Simulation summary

Q: What does PET-MAD-S 1.6 (machine-learned potential) give for BaMgAsH in P4/nmm?
A: The volume per atom is 23.2 Å³/atom.

Task: estimate the r2SCAN+SOC result for Sn2AgNi2Pd in Cmmm.
Answer: volume per atom 17.8 Å³/atom

Task: estimate the r2SCAN+rVV10 result for CrYF6 in R-3 (-3% isotropic strain within the (0001) plane).
Answer: volume per atom 15.5 Å³/atom

Q: What does MACE-MPA-0 (machine-learned potential) give for Ni4TiMg in F-43m?
A: The volume per atom is 12.7 Å³/atom.

Q: What does PET-OMAD-S+D3(BJ) (machine-learned potential) give for ordered AlP0.5Sb0.5 in I-42d?
A: The volume per atom is 23.6 Å³/atom.

Task: estimate the LDA result for Al4P2AsSb in P-42m.
Answer: volume per atom 22.5 Å³/atom

Task: estimate the rev-vdW-DF2 result for α-WCl6 (at 4 GPa).
Answer: volume per atom 21.4 Å³/atom
As measured, WCl6 (R-3) at ambient pressure has a volume of 25.50 Å³/atom (diffraction).

Q: What does PET-OMat-S (machine-learned potential) give for MoTiZrN3 in P312?
A: The volume per atom is 10.8 Å³/atom.

Q: What does r²SCAN give for corundum-type Ga2O3 (+4.5% strain applied along the [1-100] axis)?
A: The volume per atom is 9.8 Å³/atom.
Measurements on unstrained Ga2O3 (C2/m) find a volume of 10.44 Å³/atom (273 K, diffraction).

Task: estimate the r²SCAN result for NbRuRhPt in Pmmm.
Answer: volume per atom 14.8 Å³/atom

Q: What does AM05 give for Al2Co3W in P4/mmm?
A: The volume per atom is 11.6 Å³/atom.

Q: What does PET-MAD-S 1.6 (machine-learned potential) give for cotunnite-type CaCl2 in Pnma?
A: The volume per atom is 23.1 Å³/atom.
Measurements on CaCl2 (Pnnm) find a volume of 28.09 Å³/atom (diffraction).